DFT results

crystal, symmetry, case, method, remark, result, observed
orthorhombic Ba2SiO4, Pnma, -, HSE06@PBE, -, theoretical widest gap near the Fermi level 6.598 eV; theoretical gap between filled and empty levels 6.598 eV, -
monoclinic MgGeO3, #12, "neutral Mg monovacancy, 30-atom cell", PBE, -, theoretical widest gap near the Fermi level 2.515 eV; theoretical gap between filled and empty levels 0.000 eV, "undoped MgGeO3 (Pbca): optical gap 5.68 eV (polycrystal, 295 K, diffuse reflectance)"
monoclinic ordered Sc0.75In0.25N, #12, "substitutional Ga impurity at the In site, 1 in 4", PBEsol, -, theoretical widest gap near the Fermi level 0.576 eV; theoretical gap between filled and empty levels 0.576 eV, -
trigonal In3Ga2AlP6, #156, "neutral P monovacancy (site 5 of 6), 36-atom cell", PBE0, doubtful, theoretical widest gap near the Fermi level 0.779 eV; net spin moment of the cell 1 μB, -
rhombohedral ordered In0.5Al1.5O3, #146, -, LDA, -, theoretical widest gap near the Fermi level 3.375 eV; theoretical gap between filled and empty levels 3.375 eV, -
trigonal MgCdZnTe3, #156, "neutral Te monovacancy (next to 1 Cd and 3 Zn), 24-atom cell", HSE06@PBE, -, theoretical widest gap near the Fermi level 1.744 eV; theoretical gap between filled and empty levels 1.744 eV, -
monoclinic NaMnO2, #13, -, r²SCAN, -, theoretical widest gap near the Fermi level 1.958 eV; theoretical gap between filled and empty levels 1.958 eV, -
trigonal MgZn5O6, #156, -, revPBE, -, theoretical widest gap near the Fermi level 0.994 eV; theoretical gap between filled and empty levels 0.994 eV, -
cubic Cu3N, #221, "substitutional O impurity at the N site, 1 in 8", r²SCAN+rVV10, -, theoretical widest gap near the Fermi level 0.294 eV; theoretical gap between filled and empty levels 0.000 eV, undoped Cu3N (Pm-3m): band gap 1.75 eV
ZrNI, R-3m, "neutral Zr vacancy, 24-atom cell", PBE+D3(BJ), "doubtful: the moment doesn't fit the electron count, so bands are partly filled on this k-mesh", theoretical widest gap near the Fermi level 1.168 eV; theoretical gap between filled and empty levels 0.000 eV, -
orthorhombic Mg2SnSiN4, #40, -, HSE06@PBE, -, theoretical widest gap near the Fermi level 2.164 eV; theoretical gap between filled and empty levels 2.164 eV, -
tetragonal Sc2AlN3, #139, -, RPBE, -, theoretical widest gap near the Fermi level 0.394 eV; theoretical gap between filled and empty levels 0.394 eV, -